At the r2SCAN meta-GGA level, KSi2 (potassium silicide) in P63/mmc, no. 194 shows a volumetric mass density of 2.08 g/cm3, an energy above the convex hull of competing phases of 84 meV atom⁻¹, a cohesion energy of 3.41 eV atom⁻¹ and a Fermi-level density of states of 0.32 per eV per atom.

According to r2SCAN meta-GGA, the Ca-Mg-Cu compound Ca12Mg2Cu5 in Imm2, no. 44 has a magnetic moment of 0.00 μB/atom.

According to r²SCAN+U, K13Fe4O17 in I4 has a maximum atomic magnetic moment μ_max of 2.32 μB, a μ_0M of 0.21 T and a magnetic energy difference ΔE = E_other − E_FM (lowest-energy other order) of 1 meV per magnetic atom.

According to r2SCAN meta-GGA, ZrP2S6 in P42/m, no. 84 has an energy change ΔE on losing sulfur as a solid of 0.45 eV per S atom and a mass of sulfur liberated in step 1 relative to initial sample mass of 37.1 %.

According to DFT (PBE), LiYPtGe (lithium yttrium platinum germanide) in F-43m, no. 216 has an atomic volume of 17.5 Å³ per atom.

At the r2SCAN meta-GGA level, KRh3O6 in P-31m (remark: the magnetic order is undecided) shows a magnetic moment of 0.08 μB/atom.

Experiment gives CaZrSi2O7 (C2) a volume of 12.38 Å³/atom (diffraction). At the HSE06 hybrid DFT level, CaZrSi2O7 in C2 shows an atomic volume of 12.4 Å³ per atom.

At the r2SCAN meta-GGA level, Na2Li4CoO4 in P42/nmc (remark: the magnetic order is undecided) shows a magnetic moment of 0.27 μB/atom.

At the PBE+D3 level, the Na-Ca compound NaCa2 in R-3m, no. 166 shows an atomic volume of 38.8 Å³ per atom.

According to r²SCAN+rVV10, Ti2OCl in P-3m1, no. 164 has a magnetic moment of 0.00 μB/atom.

According to DD-r²SCANH with spin-orbit coupling, Cs2LiScI6 (cesium lithium scandium iodide) in R-3m, no. 166 has a computed VBM–CBM gap of 4.10 eV.

At the r2SCAN meta-GGA level, MgHgO2 in R-3m shows an atomic volume of 13.3 Å³ per atom.

According to r2SCAN meta-GGA, the Na-Pt-Ga compound NaPt4Ga2 in P42/mnm, no. 136 (no spin) has a volumetric mass density of 13.15 g/cm3, a cohesion energy of 4.79 eV atom⁻¹ and a Fermi-level density of states of 0.28 per eV per atom.

According to r2SCAN meta-GGA, CsRbCuP (cesium rubidium copper phosphide) in P21/m, no. 11 has a heat of formation of -0.40 eV atom⁻¹.

At the r²SCAN+rVV10 level, gamma-caesium lead triiodide shows a volumetric mass density of 5.12 g/cm3, an energy above the convex hull of competing phases of 26 meV atom⁻¹ and a cohesion energy of 2.82 eV atom⁻¹.

According to r2SCAN meta-GGA, V2IrC (vanadium iridium carbide) in P63/mmc, no. 194 has a volumetric mass density of 11.16 g/cm3, an energy above the convex hull of competing phases of 10 meV atom⁻¹, a cohesion energy of 6.64 eV atom⁻¹ and a Fermi-level density of states of 0.62 per eV per atom.